First-principles data

- TiWAlC (P-6m2), P-6m2 order with 0% unlike pairs: PET-MAD-S 1.6 (machine-learned potential) cell volume per atom 13.6 Å3/atom
- Y6ScInN8 (R-3m): LAK cell volume per atom 14.4 Å3/atom
- cubic AlAg₂Li (Pm-3m): PET-MAD-S 1.6 (machine-learned potential) cell volume per atom 15.6 Å3/atom; vs experimental value: AlAg2Li (Fm-3m): volume = 15.74 Å³/atom (diffraction)
- AlCoPtNi (Pmm2): EAM (force field) cell volume per atom 13.1 Å3/atom
- Hf3TiS8 (I-42m): GGA-PBEsol cell volume per atom 19.5 Å3/atom
- hexagonal YScO₃ (P6₃/mmc): GGA-PBE cell volume per atom 14.3 Å3/atom
- trigonal Se (P3₁21): PBE+D3(BJ) (remark: doubtful: it relaxed to a cell whose proportions differ from the given one's by over 8%) cell volume per atom 24.4 Å3/atom; vs experimental value: volume = 27.10 Å³/atom (diffraction)
- tetragonal MnSr₂Ge₂O₇ (P-42₁m): PBE+U cell volume per atom 15.8 Å3/atom
- trigonal Cd₂CaAs₂ (P-3m1), +1.5% (0001) biaxial strain: GGA-PBE cell volume per atom 25.3 Å3/atom; vs experimental value: unstrained Cd2CaAs2 (P-3m1): volume = 23.99 Å³/atom (diffraction)
- monoclinic SnMg₂GeO₆ (Cm), +0.8% (100) biaxial strain: rigid-ion Morse (force field) cell volume per atom 12.0 Å3/atom
- Cd2Si2Sb3I3 (Cm): rev-vdW-DF2 cell volume per atom 29.5 Å3/atom
- hexagonal Y₅Si₃C (P6₃/mcm): MACE-MPA-0 (machine-learned potential) cell volume per atom 22.0 Å3/atom